| formula | space group | method | cell volume per atom [Å3/atom] | expt. |
|---|---|---|---|---|
| ordered MgCuAs₀.₅P₀.₅ | P2₁/m | r2SCAN | 15 | - |
| BaHgCrF₄ (barium mercury chromium fluoride) | I4̄m2 | r2SCAN+U | 19 | - |
| Gd-Ni-Zn-Ga compound GdNiZnGa₃ | Pmma | r2SCAN+rVV10 | 16 | - |
| NaInF₄ (sodium indium fluoride) | I4₁/amd | r2SCAN | 12 | - |
| Tm-Ni-In compound TmNi₄In | F4̄3m | r2SCAN | 14 | volume 14.25 Å³/atom (diffraction) |
| CuMnSeI | P4/nmm | PBE | 29 | - |
| RbGdTe₄ (rubidium gadolinium telluride) | P4/nbm | r2SCAN | 36 | volume 35.29 Å³/atom (diffraction) |
| NaCoSi₂O₆ | C2/c | r2SCAN | 10 | - |
| AcB6 | Pm-3m | r2SCAN | 11 | - |
| Sr₂NbN₃ (strontium niobium nitride) | C2/c | r2SCAN | 18 | - |
| yttrium oxytelluride | I4/mmm | HSE06 | 19 | - |
| Nb-V-Au compound Nb₂VAu | Ama2 | PBE | 17 | - |
| CoBrCl | Pna2₁ | r2SCAN+U+rVV10 | 27 | - |
| ordered LuTa₀.₅Nb₀.₅O₄ | P2 | r2SCAN | 12 | - |
| Th-Mn-Al compound ThMn₄Al₈ | I4/mmm | r2SCAN | 16 | - |
| CaLa2NiO6 | Cmc21 | r2SCAN+U | 15 | - |
| Co2TeO6 | P312 | r2SCAN+U | 10 | - |
| Li₂Sr₂MnO₄F₃ | P4̄2₁m | r2SCAN+U | 13 | - |
| Li-Ca compound LiCa | Pm3̄m | PBE | 31 | - |
| BAsO3 | P213 | r2SCAN | 22 | - |
| Ba₃GeSi₂O₉ | Cm | r2SCAN | 17 | - |
| BPH₂F₆ | P1 | r2SCAN+D4 | 12 | - |
| Cs₅AuSe₂ (cesium gold selenide) | P4/nmm | r2SCAN+rVV10 | 46 | - |
| Cs-Sn compound Cs₄Sn₅ | I4mm | r2SCAN | 50 | - |